First-principles data

At the DFT-LDA level, a nanosheet of Al₂SeS (space group P3m1, no. 156) (1 layer) shows a formation energy of -0.8 eV per atom.
According to r²SCAN, GeTe (space group P4/nmm) (remark: doubtful: it includes the strain energy of another functional's geometry) has a formation energy of 0.0 eV per atom. Experiment gives GeTe (R3m) a formation enthalpy of -49.6 kJ/mol (at 298 K).
At the GGA-PBE level, NbSiAs (space group P4/nmm, no. 129) (remark: doubtful: it includes the strain energy of another functional's geometry) shows a formation energy of -0.6 eV per atom.
At the PBE+rVV10L level, HfTiNb2O8 (space group Cm) (remark: doubtful: it includes the strain energy of another functional's geometry) shows a formation energy of -3.0 eV per atom.
According to r2SCAN+D3(BJ), HfSnTe₂S₂ (space group P2/m, no. 10) has a formation energy of -0.9 eV per atom.
At the MACE-MPA-0 (machine-learned potential) level, InScO₃ (space group C2/m, no. 12) shows a formation energy of -2.6 eV per atom.
According to MACE-MPA-0 (machine-learned potential), SbTaO4 (space group Pnna) has a formation energy of -2.4 eV per atom.
At the MACE-MPA-0 (machine-learned potential) level, Ta3Nb3C5N (space group Pm) shows a formation energy of -0.3 eV per atom.
At the r²SCAN level, TaW₂MoN₄ (space group P3m1, no. 156) (remark: doubtful: it includes the strain energy of another functional's geometry) shows a formation energy of -0.5 eV per atom.
At the GGA-PBE level, Fe₂PdPt₅ (space group Fmmm, no. 69) shows a formation energy of -0.2 eV per atom.
According to GGA-PBEsol, O3-sodium cobalt oxide (space group R3̄m, no. 166) has a formation energy of -1.4 eV per atom.
At the rSCAN level, Ba3NBi (space group Pm-3m) (remark: doubtful: it includes the strain energy of another functional's geometry) shows a formation energy of -0.9 eV per atom.